r2SCAN run on F2 K1 Mg2 Na1 O10 Si4 (C2/m, No. 12), -3% [100] uniaxial strain finished: low-frequency dielectric constant = 6.1
r2SCAN+D3(BJ) run on NaPt2Se3 (R-3m) (remark: doubtful) finished: low-frequency dielectric constant = 14.0
r2SCAN run on Zn4InGaO7 (P63/mmc) finished: low-frequency dielectric constant = 10.2
r2SCAN run on F6 H3 K2 Na1 (C2/m, No. 12) finished: low-frequency dielectric constant = 5.1
r2SCAN run on As1 Na3 Sb2 Sr3 (P-62m, No. 189) finished: low-frequency dielectric constant = 14.9
PBEsol run on Sr2GeO4 (Fddd) finished: low-frequency dielectric constant = 9.0
PBEsol run on wurtzite GaN, (11-20) biaxial strain, ε_∥ = +3%, ε_⊥ = 0 finished: low-frequency dielectric constant = 11.6 [expt.: unstrained GaN (wurtzite, P63mc): static permittivity = 9]
GAM run on Sc2InAl3N6 (P-3m1) finished: low-frequency dielectric constant = 42.3
r2SCAN run on Al1 Ba2 Nb1 O6 (Fm-3m, No. 225), +1% [111] uniaxial strain finished: low-frequency dielectric constant = 29.5
PBEsol run on Cd1 Te4 Zn3 (Pm, No. 6) (remark: doubtful) finished: low-frequency dielectric constant = 11.2
PBEsol run on B3 Li1 N6 Sr4 (Im-3m, No. 229) (remark: doubtful: two programs disagree under PBEsol) finished: low-frequency dielectric constant = 38.4
PBEsol run on NaSnAs (R3m) (remark: doubtful) finished: low-frequency dielectric constant = 17.1
PBEsol run on SrHOI (P63mc), at 6 GPa finished: low-frequency dielectric constant = 7.0
r2SCAN run on Au1 Ba2 Cl1 O2 (R-3m, No. 166), (11-20)-plane biaxial strain: -1% finished: low-frequency dielectric constant = 8.5
r2SCAN run on orthorhombic MgSiN2 (Pna2_1, No. 33), +2.4% [100] uniaxial strain finished: low-frequency dielectric constant = 8.4 [expt.: unstrained MgSiN2 (Pna21): static permittivity = 10 (powder)]
r2SCAN run on cotunnite HfO2 (Pnma), -1% uniaxial strain along [010] finished: low-frequency dielectric constant = 25.9 [expt.: unstrained HfO2 (phase not stated): static permittivity = 24]
PBEsol run on Al3 As5 Ga2 (Cm, No. 8), P = 1 GPa finished: low-frequency dielectric constant = 12.8
r2SCAN run on dolomite-type BaB2SnO6, (0001)-plane biaxial strain: -1.5% finished: low-frequency dielectric constant = 9.8 [expt.: unstrained BaB2SnO6 (R-3): static permittivity = 8.5 (low-temperature cofired ceramic)]
r2SCAN run on I1 In1 O6 Ra1 (P312, No. 149) finished: low-frequency dielectric constant = 9.4
PBEsol run on Rh1 Sc1 Zn4 (F-43m, No. 216) (remark: doubtful) finished: low-frequency dielectric constant = 57.2
r2SCAN run on CdMgZn3S2Te3 (Cm) finished: low-frequency dielectric constant = 9.5
PBEsol run on Be1 Te1 (P4_2/mnm, No. 136) finished: low-frequency dielectric constant = 8.2
PBEsol run on Al1 Ga2 N3 (I-4m2, No. 119), (110) biaxial strain, ε_∥ = -2.25%, ε_⊥ = 0 finished: low-frequency dielectric constant = 9.1
PBEsol run on Ge1 Mg4 O8 Sn1 (F-43m, No. 216) finished: low-frequency dielectric constant = 9.6
PBEsol run on Be2 Cd1 S5 Zn2 (R3m, No. 160), P = 8 GPa finished: low-frequency dielectric constant = 8.3
PBEsol run on CsRb2KS2 (P-4m2), +3.6% uniaxial strain along [100] finished: low-frequency dielectric constant = 6.9
r2SCAN+D3(BJ)-ATM run on 2H-AgAlO2 finished: low-frequency dielectric constant = 10.0
r2SCAN run on SrP2O6 (P-31m) finished: low-frequency dielectric constant = 9.1
PBEsol run on SrCaNBr (P63mc), on the lattice of SrCaNI finished: low-frequency dielectric constant = 19.6
SOGGA run on NaCl-type TlI, with the lattice vectors of TlAt finished: low-frequency dielectric constant = 19.6 [expt.: unstrained TlI (Cmcm): static permittivity = 21.2 (polycrystal, 293 K, dielectric measurement at 10 kHz)]
r2SCAN run on K1 Li2 S3 Sb1 Se1 (Cm, No. 8) finished: low-frequency dielectric constant = 7.6
r2SCAN run on La2 S3 Se2 Te1 Tl3 Y1 (P1, No. 1) finished: low-frequency dielectric constant = 21.6